Simulation summary

Formula  Symmetry  Case  Theory  Remark  Result  experiment
anti-Th3P4-type La4Sb3  -  -  vdW-DF-cx  -  density of states N(E) averaged over approximately E_F ± 0.4 eV 0.886 states/eV per atom  -
TiSi3O8  P3m1  +2.4% axial strain along [1-100] at fixed cross-section  PBEsol  -  average nearest-neighbour interatomic distance 1.641 Å; smallest first-neighbour distance of titanium 1.781 Å; largest Ti–ligand distance in the first coordination shell 1.821 Å  -
CeLaFe2Pb2  P4mm  -  PBEsol  doubtful  V/N 24 Å³ per atom  -
zinc chloride  P4_2/nmc  -  HSE06@PBE  -  theoretical direct gap E_g,dir 5.242 eV  -
SnSiGe2  P-4m2  -  r2SCAN  -  theoretical direct gap E_g,dir 0.338 eV  -
wurtzite aluminum antimonide  -  -  rev-vdW-DF2  -  electron band mass 0.15 mₑ  AlSb (F-43m): electron mass = 0.3 m_e (approximate)
Sr2InNbO6  P4/mmm  -  LDA  doubtful: the gap is so narrow that the bands may be inverted  electron band mass 0.42 mₑ  -
cuprous chromite  C2/m  -  PBE  -  electron band mass 0.87 mₑ  -
α-silicon nitride  P31c  -1.5% axial strain in the [11-20] direction  GFN1-xTB (tight binding)  -  electron band mass 0.90 mₑ  Si3N4 (amorphous): electron mass = 0.5 m_e (film, approximate value)
TiMoSi4  Amm2  +2.4% biaxial strain in the (100) plane  SevenNet-l3i5 (machine-learned potential)  -  E_strained − E_unstrained 6.584 meV atom⁻¹; ⟨σ_∥⟩ (tension positive) 3.101 GPa  -
rhombohedral bismuth ferrite  R3c  -1.5% (0001) biaxial strain  PBEsol  -  lattice parameter a 5.462 Å; c 13.82 Å; density 8.727 g/cm3; average nearest-neighbour interatomic distance 2.002 Å; smallest first-neighbour distance of bismuth 2.312 Å; largest Bi–ligand distance in the first coordination shell 2.411 Å  unstrained BiFeO3 (rhombohedral R3c): density = 8.33 g/cm³ (powder, X-ray density, XRD Rietveld); unstrained BiFeO3 (R3c): a = 5.564, c = 13.835 Å (296 K, diffraction)
mercury manganese telluride HgMnTe2  P-4m2  +1.5% (001) biaxial strain  PBEsol  -  magnetic moment per atom 0.0 μB/atom  -
Sn2BiTaO6  Pmm2  -  TPSS  doubtful  direction-averaged hole mass m_h (harmonic mean) 0.744 mₑ  -
SnGeO4  Cmmm  -  PET-OMat-S (machine-learned potential)  -  minimum optical phonon frequency ω_min at the Γ point (imaginary modes negative) 94.85 1/cm  -
PbZn2PSb  P4mm  constrained to the PbZn2PAs lattice  SCAN  doubtful  density of states N(E) averaged over approximately E_F ± 0.2 eV 0.204 states/eV per atom  -
barium zirconium titanium oxide Ba2ZrTiO6  P4/mmm  applied [001]–[110] shear of +4.5%  rigid-ion Morse (force field)  -  E_strained − E_unstrained 8.831 meV atom⁻¹; shear stress τ 4.579 GPa  -